Calculated properties

tetragonal lead(II) tungstate by PET-OMAD-S (machine-learned potential) -> average volume per atom 14.8 Å³/atom [experiment: volume 14.81 Å³/atom (290 K, diffraction)]
Al2Ga3P5 [I-4m2] by PET-OMat-S+D3(BJ) (machine-learned potential) -> average volume per atom 20.2 Å³/atom
rock-salt lithium chloride [Fm-3m, cubic] by GGA-PBEsol -> average volume per atom 16.5 Å³/atom [experiment: volume 17.00 Å³/atom (diffraction)]
Co3Ge2 [P-6m2, hexagonal] by MACE-MPA-0 (machine-learned potential) -> average volume per atom 13.0 Å³/atom
wolframite-type nickel(II) tungstate by GGA-PBEsol (remark: not the ground state) -> average volume per atom 10.4 Å³/atom [experiment: volume 10.65 Å³/atom (diffraction)]
Na2OSe [P4/mmm, tetragonal] by GGA-PBE -> average volume per atom 16.6 Å³/atom
AgAl [P-6m2] by MACE-MPA-0 (machine-learned potential) -> average volume per atom 16.9 Å³/atom [experiment: AgAl (R-3m): volume 17.18 Å³/atom (diffraction)]
A15 Nb3Ge [Pm-3n] by r²SCAN -> average volume per atom 17.0 Å³/atom [experiment: volume 17.25 Å³/atom (diffraction)]
nickel disilicide (NiSi2) [Fm-3m, cubic] by r²SCAN -> average volume per atom 13.0 Å³/atom [experiment: volume 13.17 Å³/atom (diffraction)]
AsSbSnZn [R3m, rhombohedral] by r²SCAN -> average volume per atom 28.3 Å³/atom
O7Sc2SiTi [Cm, monoclinic] by rigid-ion Morse (force field) -> average volume per atom 12.5 Å³/atom
Li2PdH2 [Fmmm] by PET-MAD-S 1.6 (machine-learned potential) -> average volume per atom 9.8 Å³/atom
Fe2MnNi9 [P-3m1, trigonal] by GGA-PBEsol -> average volume per atom 10.7 Å³/atom
zirconium(IV) chloride (ZrCl4) [P2/c, monoclinic] by PBE+D3(BJ) -> average volume per atom 27.6 Å³/atom [experiment: volume 27.82 Å³/atom (diffraction)]
AgCa [P4/mmm, tetragonal] by PET-OMat-S (machine-learned potential) -> average volume per atom 25.8 Å³/atom [experiment: AgCa (Cmcm): volume 27.22 Å³/atom (diffraction)]
AlBSb2 [R3m, rhombohedral] by r²SCAN -> average volume per atom 23.7 Å³/atom